Formula & Space group & Case & Method & Remark & Result & expt. \\
\hline
TiZrCa$_2$O$_6$ & P4/mmm & on the lattice of Sr2ZrTiO6 & DFT (PBE) & - & arithmetic mean of the Voigt and Reuss shear moduli 84.49 GPa; Hill-averaged Young's modulus 211.5 GPa; elastic stiffness c11 252.1 GPa; elastic stiffness c12 104.7 GPa; elastic stiffness c13 71.63 GPa & - \\
magnesium metasilicate (MgSiO$_3$) & R32 & - & MACE-MPA-0 (machine-learned potential) & - & arithmetic mean of the Voigt and Reuss shear moduli 117.1 GPa; Hill-averaged Young's modulus 295.1 GPa; elastic stiffness c11 355.7 GPa; elastic stiffness c12 151.6 GPa; elastic stiffness c13 101.7 GPa; elastic stiffness c33 426.0 GPa & MgSiO3 (Pnma): shear modulus = 172.9 GPa (polycrystal, Brillouin scattering); MgSiO3 (phase not stated): Young's modulus = 90 GPa (ceramic) \\
Co$_3$Ti$_3$Ge$_2$Si & P-6 & - & MACE-MPA-0 (machine-learned potential) & - & arithmetic mean of the Voigt and Reuss shear moduli 71.90 GPa; Hill-averaged Young's modulus 190.4 GPa; elastic stiffness c11 252.2 GPa; elastic stiffness c12 123.6 GPa; elastic stiffness c13 157.2 GPa; elastic stiffness c33 249.7 GPa & - \\
K$_6$Cl$_5$I & Cmmm & - & PET-OMAD-S (machine-learned potential) & - & arithmetic mean of the Voigt and Reuss shear moduli 8.67 GPa; Hill-averaged Young's modulus 22.29 GPa & - \\
Co$_4$Fe$_9$Mn$_3$ & Pmmm & - & MEAM (force field) & - & arithmetic mean of the Voigt and Reuss shear moduli 77.06 GPa; Hill-averaged Young's modulus 203.1 GPa; Poisson's ratio ν$_H$ in the Hill approximation 0.318; longitudinal wave velocity of the polycrystalline aggregate 6.008 km s⁻¹; transverse sound velocity v$_t$ of the polycrystalline aggregate 3.106 km s⁻¹; Debye temperature (elastic) 455.5 K & - \\
zinc-blende ZnS & F-43m & - & PET-OMat-S (machine-learned potential) & - & arithmetic mean of the Voigt and Reuss shear moduli 33.52 GPa; Hill-averaged Young's modulus 86.64 GPa; elastic stiffness c11 96.97 GPa; elastic stiffness c12 55.73 GPa; elastic stiffness c44 46.44 GPa; Poisson's ratio ν$_H$ in the Hill approximation 0.292 & shear modulus = 30.9 GPa (isotropic average of measured elastic constants), Young's modulus = 74.5 GPa (zinc blende), C11 = 104.62 GPa (β, single crystal), C12 = 64.6 GPa (sphalerite, single crystal, 298 K), C44 = 46.1 GPa (zincblende, 300 K), Poisson's ratio = 0.31 (sphalerite, isotropic polycrystal average) \\
Sn$_4$Ta$_3$Zr$_3$ & Amm2 & - & PET-OMat-S (machine-learned potential) & - & arithmetic mean of the Voigt and Reuss shear moduli 44.86 GPa; Hill-averaged Young's modulus 120.4 GPa & - \\
InBAsSb & P3m1 & - & DFT (PBE) & doubtful & arithmetic mean of the Voigt and Reuss shear moduli 37.79 GPa; Hill-averaged Young's modulus 94.17 GPa; elastic stiffness c11 111.6 GPa; elastic stiffness c12 34.80 GPa; elastic stiffness c13 26.99 GPa; elastic stiffness c33 160.2 GPa & - \\
Nb$_3$Li$_2$S$_6$Te & Amm2 & - & PET-OMAD-S (machine-learned potential) & - & arithmetic mean of the Voigt and Reuss shear moduli 22.15 GPa; Hill-averaged Young's modulus 59.48 GPa; Poisson's ratio ν$_H$ in the Hill approximation 0.343; longitudinal wave velocity of the polycrystalline aggregate 4.579 km s⁻¹; transverse sound velocity v$_t$ of the polycrystalline aggregate 2.239 km s⁻¹; Debye temperature (elastic) 279.7 K & - \\
WMoAl10 & P312 & - & PET-OMat-S (machine-learned potential) & - & arithmetic mean of the Voigt and Reuss shear moduli 100.8 GPa; Hill-averaged Young's modulus 244.8 GPa; elastic stiffness c11 258.7 GPa; elastic stiffness c12 73.81 GPa; elastic stiffness c13 81.67 GPa; elastic stiffness c33 296.7 GPa & - \\
scandium monobismuthide (ScBi) & Fm-3m & on the lattice of ScSb & PET-OMAD-S (machine-learned potential) & - & arithmetic mean of the Voigt and Reuss shear moduli 40.28 GPa; Hill-averaged Young's modulus 104.0 GPa; elastic stiffness c11 201.7 GPa; elastic stiffness c12 23.13 GPa; elastic stiffness c44 22.09 GPa; Poisson's ratio ν$_H$ in the Hill approximation 0.290 & - \\
BiSrBaCl & P4/mmm & - & DFT (PBEsol) & - & arithmetic mean of the Voigt and Reuss shear moduli 15.99 GPa; Hill-averaged Young's modulus 40.49 GPa; elastic stiffness c11 48.45 GPa; elastic stiffness c12 28.79 GPa; elastic stiffness c13 6.09 GPa; elastic stiffness c33 80.71 GPa & - \\
Al$_{12}$Ta & Im-3 & - & PET-OMat-S (machine-learned potential) & - & arithmetic mean of the Voigt and Reuss shear moduli 35.07 GPa; Hill-averaged Young's modulus 92.24 GPa; elastic stiffness c11 136.4 GPa; elastic stiffness c12 56.47 GPa; elastic stiffness c44 32.15 GPa & - \\
Ga$_2$TeSe & P-3m1 & - & PET-OMAD-S+D3(BJ) (machine-learned potential) & - & arithmetic mean of the Voigt and Reuss shear moduli 21.56 GPa; Hill-averaged Young's modulus 54.06 GPa; elastic stiffness c11 85.66 GPa; elastic stiffness c12 25.65 GPa; elastic stiffness c13 15.26 GPa; elastic stiffness c33 55.80 GPa & - \\
SnPbSe$_2$ & R-3m & on the lattice of PbSnS2 & DFT (PBEsol) & - & arithmetic mean of the Voigt and Reuss shear moduli 37.29 GPa; Hill-averaged Young's modulus 97.40 GPa; elastic stiffness c11 133.5 GPa; elastic stiffness c12 44.08 GPa; elastic stiffness c13 73.12 GPa; elastic stiffness c33 105.4 GPa & - \\
V6PtPd & P4/mmm & - & MACE-MPA-0 (machine-learned potential) & - & arithmetic mean of the Voigt and Reuss shear moduli 59.42 GPa; Hill-averaged Young's modulus 162.2 GPa; elastic stiffness c11 288.4 GPa; elastic stiffness c12 131.0 GPa; elastic stiffness c13 182.4 GPa; elastic stiffness c33 237.5 GPa & - \\
ZnCdMg$_2$O$_4$ & Pm & - & SevenNet-l3i5 (machine-learned potential) & - & arithmetic mean of the Voigt and Reuss shear moduli 36.21 GPa; Hill-averaged Young's modulus 97.84 GPa; Poisson's ratio ν$_H$ in the Hill approximation 0.351; longitudinal wave velocity of the polycrystalline aggregate 5.920 km s⁻¹; transverse sound velocity v$_t$ of the polycrystalline aggregate 2.837 km s⁻¹; Debye temperature (elastic) 399.9 K & - \\
cubic BaF2 & Fm-3m & - & DFT (PBE) & - & arithmetic mean of the Voigt and Reuss shear moduli 23.78 GPa; Hill-averaged Young's modulus 62.18 GPa; elastic stiffness c11 86.69 GPa; elastic stiffness c12 37.47 GPa; elastic stiffness c44 23.24 GPa & shear modulus = 25.16 GPa (fluorite, single crystal, 295 K, Hill average of single-crystal constants, ultrasonic pulse), Young's modulus = 65.8 GPa, C11 = 90 GPa (300 K), C12 = 41.57 GPa (single crystal, 298 K), C44 = 25.68 GPa (single crystal, 298 K) \\
Ni$_2$CoMn & C2/m & - & MEAM (force field) & - & arithmetic mean of the Voigt and Reuss shear moduli 74.50 GPa; Hill-averaged Young's modulus 197.3 GPa; Poisson's ratio ν$_H$ in the Hill approximation 0.324; longitudinal wave velocity of the polycrystalline aggregate 5.794 km s⁻¹; transverse sound velocity v$_t$ of the polycrystalline aggregate 2.955 km s⁻¹; Debye temperature (elastic) 439.9 K & - \\
hexagonal zinc telluride & P6$_3$mc & - & RPBE & - & arithmetic mean of the Voigt and Reuss shear moduli 16.20 GPa; Hill-averaged Young's modulus 41.89 GPa; elastic stiffness c11 60.21 GPa; elastic stiffness c12 25.69 GPa; elastic stiffness c13 16.95 GPa; elastic stiffness c33 63.71 GPa & ZnTe (F-43m): shear modulus = 23.5 GPa, Young's modulus = 61.1 GPa \\
In$_2$PSb & P-4m2 & P-4m2 order with 50% unlike pairs & PET-OMAD-S (machine-learned potential) & - & arithmetic mean of the Voigt and Reuss shear moduli 23.00 GPa; Hill-averaged Young's modulus 60.07 GPa; highest Γ-point phonon frequency of the simulation cell 291.5 1/cm; energy difference ΔE with respect to the Pmm2 ordered configuration -0.107 meV atom⁻¹ & - \\
NaCl-type cadmium(II) sulfide & - & - & r2SCAN meta-GGA & - & arithmetic mean of the Voigt and Reuss shear moduli 38.43 GPa; Hill-averaged Young's modulus 99.70 GPa; Poisson's ratio ν$_H$ in the Hill approximation 0.297; longitudinal wave velocity of the polycrystalline aggregate 4.756 km s⁻¹; transverse sound velocity v$_t$ of the polycrystalline aggregate 2.556 km s⁻¹; Debye temperature (elastic) 311.0 K & CdS (P63mc): Young's modulus = 45 GPa, longitudinal speed of sound = 4.5 km/s (single crystal, 300 K, piezoelectrically active mode), transverse speed of sound = 1.8 km/s (300 K); CdS (hexagonal, P63mc): shear modulus = 15 GPa (polycrystal, 293 K), Poisson's ratio = 0.38 (polycrystal, 293 K), Debye temperature = 215 K \\
Al4PAs3 & Cm & - & SevenNet-0 (machine-learned potential) & - & arithmetic mean of the Voigt and Reuss shear moduli 36.59 GPa; Hill-averaged Young's modulus 94.70 GPa; Poisson's ratio ν$_H$ in the Hill approximation 0.294; empirical Vickers hardness estimate 5.525 GPa; longitudinal wave velocity of the polycrystalline aggregate 6.153 km s⁻¹; transverse sound velocity v$_t$ of the polycrystalline aggregate 3.323 km s⁻¹ & - \\
rock-salt ZnO & Fm-3m & - & optB88-vdW & - & arithmetic mean of the Voigt and Reuss shear moduli 63.78 GPa; Hill-averaged Young's modulus 170.0 GPa; elastic stiffness c11 228.4 GPa; elastic stiffness c12 140.0 GPa; elastic stiffness c44 81.57 GPa & ZnO (P63mc): Young's modulus = 120 GPa (303 K); ZnO (wurtzite, P63mc): shear modulus = 46 GPa (single crystal, average computed from measured stiffnesses) \\
Sn2GeSiO8 & Pmmm & - & BLYP & doubtful & arithmetic mean of the Voigt and Reuss shear moduli 80.83 GPa; Hill-averaged Young's modulus 206.8 GPa; Poisson's ratio ν$_H$ in the Hill approximation 0.280; longitudinal wave velocity of the polycrystalline aggregate 6.866 km s⁻¹; transverse sound velocity v$_t$ of the polycrystalline aggregate 3.798 km s⁻¹; Debye temperature (elastic) 557.9 K & - \\
Zn$_2$HgTe$_3$ & P6$_3$mc & - & Stillinger-Weber (force field) & - & arithmetic mean of the Voigt and Reuss shear moduli 18.15 GPa; Hill-averaged Young's modulus 48.48 GPa; elastic stiffness c11 79.13 GPa; elastic stiffness c12 38.75 GPa; elastic stiffness c13 33.67 GPa; elastic stiffness c33 72.93 GPa & - \\
SnGe$_4$Si & P3m1 & - & DFT (PBE) & doubtful & arithmetic mean of the Voigt and Reuss shear moduli 22.50 GPa; Hill-averaged Young's modulus 59.66 GPa; elastic stiffness c11 86.82 GPa; elastic stiffness c12 58.66 GPa; elastic stiffness c13 23.59 GPa; elastic stiffness c33 128.2 GPa & - \\
cadmium tin nitride (CdSnN$_2$) & P-4m2 & - & PBE+D3 & doubtful & arithmetic mean of the Voigt and Reuss shear moduli 46.73 GPa; Hill-averaged Young's modulus 123.0 GPa; elastic stiffness c11 195.4 GPa; elastic stiffness c12 42.28 GPa; elastic stiffness c13 89.68 GPa; elastic stiffness c33 169.7 GPa & - \\
ScRuAl$_2$O$_6$ & R3 & - & PET-OMat-S (machine-learned potential) & - & arithmetic mean of the Voigt and Reuss shear moduli 80.63 GPa; Hill-averaged Young's modulus 212.4 GPa; elastic stiffness c11 335.4 GPa; elastic stiffness c12 175.8 GPa; elastic stiffness c13 119.1 GPa; elastic stiffness c33 269.3 GPa & - \\
CrFeB8 & P2/m & - & MACE-MPA-0 (machine-learned potential) & - & arithmetic mean of the Voigt and Reuss shear moduli 201.2 GPa; Hill-averaged Young's modulus 485.4 GPa & - \\
VZrF$_6$ & I4/mmm & - & DFT (PBEsol) & - & arithmetic mean of the Voigt and Reuss shear moduli 36.77 GPa; Hill-averaged Young's modulus 96.77 GPa; Poisson's ratio ν$_H$ in the Hill approximation 0.316 & - \\
Al3P2As & Imm2 & - & GFN1-xTB (tight binding) & - & arithmetic mean of the Voigt and Reuss shear moduli 35.41 GPa; Hill-averaged Young's modulus 90.81 GPa & - \\